Calculated properties

* AuN4Ti5 (space group R-3m): r2SCAN Bader volume averaged over Au sites 23.0 Å^3, Bader volume averaged over Ti sites 8.4 Å^3, Bader volume averaged over N sites 11.3 Å^3
* triclinic Os<sub>2</sub>NBr<sub>8</sub> (space group P-1, triclinic): r2SCAN+rVV10 shifted to the HSE06 gap refractive index in the long-wavelength limit 3.58, clamped-ion dielectric permittivity ε(∞) 12.8, n at 589 nm 1.73, double refraction at long wavelengths 0.775, Δn(589 nm) 1.178, E<sub>onset</sub> (direct absorption, α = 1/μm) 0.79 eV
* rhombohedral CuAsS (space group R-3m, rhombohedral): r2SCAN+rVV10 atomic volume 19 Å³ per atom; vs expt.: CuAsS (Pnma): volume = 19.35 Å³/atom (298 K, diffraction)
* tetragonal GaInRh<sub>2</sub> (space group P4/mmm, tetragonal): r2SCAN atomic volume 15 Å³ per atom